Calculated properties

| Compound | Space group | Functional | Result | observed |
|---|---|---|---|---|
| LiCaMnH8 | I-4, no. 82 | DFT-HSE06 | calculated direct band gap 3.99 eV; calculated E_gap with SO coupling 3.62 eV | - |
| Na3Rh2VS6 | C2/m, no. 12 | DFT-HSE06 | calculated direct band gap 2.20 eV | - |
| PdSeO3 (palladium(II) selenite) | P2_1/m, no. 11 | DFT-HSE06 | calculated direct band gap 3.22 eV; calculated E_gap with SO coupling 2.79 eV | PdSeO3 (P21/m): optical gap = 2.71 eV (nanostructure, 2 layers, UV-vis absorption) |
| CsCdInAs2 | C2/m, no. 12 | DFT-HSE06 | calculated direct band gap 0.91 eV; calculated E_gap with SO coupling 0.84 eV | - |
| C16H6F4N4 | P2_1/c, no. 14 | DFT-HSE06 | calculated direct band gap 3.53 eV; calculated E_gap with SO coupling 3.53 eV | - |
| CaAl2SiO6 | P1, no. 1 | DFT-HSE06 | calculated direct band gap 6.62 eV; calculated E_gap with SO coupling 6.62 eV | - |
| RbYSe4 | P4/nbm, no. 125 | r2SCAN+rVV10 | calculated direct band gap 1.60 eV | - |
| La2NiIrO6 | P-1 | DFT-HSE06 | calculated direct band gap 1.64 eV | - |